Simulation summary

formula  symmetry  system  lab value  theory  remark  result
Sr-Mg-Zn compound Sr2MgZn  P4/mmm, no. 123  (110) surface, 13.7 Å thick  -  rMS-RPBEl  -  computed electronic band gap 0.00 eV
M-type lutetium tantalate  C2/c, no. 15  -  -  DFT-r2SCAN  doubtful  effective mass of electrons 1.63 m_0
NbIr  P4/mmm  Ga substituting for Nb, 1 in 16  -  DFT-HSE06  -  substitution energy 0.03 eV
potassium sodium uranium chloride K2NaUCl6  Fm-3m, no. 225  -  -  PBEsol+U  -  highest spin moment of any atom 2.953 μB
dicopper tin trisulfide  Cm, no. 8  -  Cu2SnS3 (Cc): volume 20.06 Å³/atom (293 K, diffraction)  PET-MAD-S 1.6 (machine-learned potential)  -  volume 20.0 Å3/atom
RbAmCO5  P63/mmc  neutral C vacancy, 48-atom cell  -  DFT-r2SCAN  -  total spin moment ms of the cell 20 μB; highest spin moment of any atom 4.289 μB
Al6PAs5  C222, no. 21  neutral point defect P_Al (next to 3 As and 1 P), supercell size: 48 atoms  -  DFT (LDA)  -  computed largest spacing between adjacent energy levels near the Fermi level 0.787 eV; computed HOMO-LUMO energy gap ΔEHL 0.287 eV
stannite Cu2ZnGeS4  I-42m  Mo substituting for Zn, 1 in 5  undoped Cu2ZnGeS4 (stannite, I-42m): band gap 2.25 eV (300 K, direct)  HISS  doubtful: the cell isn't fully relaxed  computed largest spacing between adjacent energy levels near the Fermi level 1.235 eV; computed HOMO-LUMO energy gap ΔEHL 1.235 eV; total spin moment ms of the cell 2 μB; highest spin moment of any atom 1.325 μB
bcc strontium (111)  -  5.4 Å thick  Sr (Fm-3m): work function 2.74 eV (approximate, photoelectric threshold)  WC  -  work function Φ 1.18 eV
black phosphorus (P)  -  point defect C_P, 1-in-24 replacement  -  N12  doubtful: it includes the strain energy of another functional's geometry  substitution energy 1.81 eV
Y-Sc-Al compound YSc2Al  P4mm, no. 99  (110) surface, 9.4 Å thick  -  DFT-r2SCAN  -  DOS near EF (about ±0.2 eV) 1.154 states/eV per atom
Mg-Ti-Pd-Zn compound MgTi2Pd4Zn  R-3m, no. 166  neutral point defect Va_Zn, 32-atom supercell, elemental reference states  -  DFT-r2SCAN  -  defect formation enthalpy ΔHf 1.95 eV
cesium cobalt fluoride CsCoF3  P6_3/mmc, no. 194  (11-20) surface, 6.2 Å thick  -  r2SCAN+SOC  -  ionization potential 4.24 eV
cesium iridium oxide Cs4IrO4  C2/m, no. 12  (010) surface, 10.0 Å thick  -  DFT-HSE06  doubtful  highest spin moment of any atom 1.720 μB
rhombohedral BaTiO3  R3m  Mg substituting for Ti, 1 in 7  -  DFT-PBEsol  -  substitution energy 5.62 eV
gold antimonide AuSb  Fm-3m, no. 225  (110) surface, 6.0 Å thick  -  HSE12s  doubtful  work function Φ 4.58 eV
Ag4CuIn3  P3m1  (11-20) surface, 7.7 Å film  -  HSE12s  doubtful: it includes the strain energy of another functional's geometry  γ_surf 0.55 J/m2
Au5Ag4Al  P4/mmm  Hg substituting for Al, 1 in 4  -  DFT-r2SCAN  -  unit-cell edge length a 2.978 Å; cell length c 19.51 Å; average distance from the dopant site to its 12 nearest neighbors 2.872 Å; ΔV/V (per-atom volumes) 1.084 %
Ba-Sr compound BaSr15  P4/mmm, no. 123  neutral point defect Va_Sr (site 1 of 7), supercell size: 32 atoms  -  SG4  -  DOS near EF (about ±0.4 eV) 1.416 states/eV per atom
Nb5Mo4  I4/mmm  (101) surface, 12.1 Å film  -  BEEF-vdW  -  work function Φ 3.97 eV
antiferrodistortive strontium titanate  -  point defect Mo_Sr, 1-in-8 replacement  undoped SrTiO3 (perovskite, I4/mcm): band gap 3.22 eV (single crystal, 8 K, photoluminescence)  DFT-HSE06  doubtful  computed largest spacing between adjacent energy levels near the Fermi level 1.688 eV
thallium gallium fluoride TlGaF6  R-3, no. 148  point defect Si_Ga, 1-in-4 replacement  -  PBEsol+D3(BJ)  doubtful  total spin moment ms of the cell 0.346 μB; highest spin moment of any atom 0.041 μB
Rh-Ni compound Rh3Ni  Pm-3m, no. 221  -  -  HSE12s  -  DOS near EF (about ±0.4 eV) 0.473 states/eV per atom; DOS spin polarization near EF -55.94 %; highest spin moment of any atom 1.424 μB
Sr-Mg-Au-Ga compound SrMgAu2Ga2  P-3m1, no. 164  (10-10) surface, 11.6 Å thick  -  DFT (LDA)  doubtful  DOS near EF (about ±0.2 eV) 0.491 states/eV per atom
Hf2SSe3  -  two-dimensional crystal  -  DFT (LDA)  -  electron affinity (EA) 5.30 eV
GeSiCSn  Pmc2_1, no. 26  point defect Ga_Si, 1-in-8 replacement  -  DFT-r2SCAN  -  unit-cell edge length a 3.707 Å; lattice parameter b 6.534 Å; cell length c 6.022 Å; average distance from the dopant site to its 2 nearest neighbors 2.037 Å; ΔV/V (per-atom volumes) 0.548 %
SrV3O8  C2/m  (100) surface, 4.3 Å film  -  SOGGA  -  electron affinity (EA) 5.27 eV
Sc-Zr-Cu compound ScZr4Cu  P4/mmm, no. 123  (110) surface, 4.5 Å thick  -  DFT-HSE06  -  DOS near EF (about ±0.2 eV) 1.109 states/eV per atom
Sc-Pd compound Sc3Pd2  R-3, no. 148  neutral point defect Va_Sc (5-fold site), supercell size: 30 atoms  -  DFT-HSE06  -  DOS near EF (about ±0.4 eV) 0.745 states/eV per atom
Lu-Li-Ag compound LuLi3Ag2  C2/m, no. 12  -  -  PET-OMAD-S (machine-learned potential)  -  Debye temperature ΘD from the average sound velocity 214.6 K
ScCu3Ga2  P63/mmc  (10-10) surface, 3.6 Å film  -  SOGGA  -  computed electronic band gap 0.00 eV
TlSnBr3  Cmcm  Cl substituting for Br (4-fold site), 1 in 18  -  DFT-r2SCAN  -  substitution energy -0.33 eV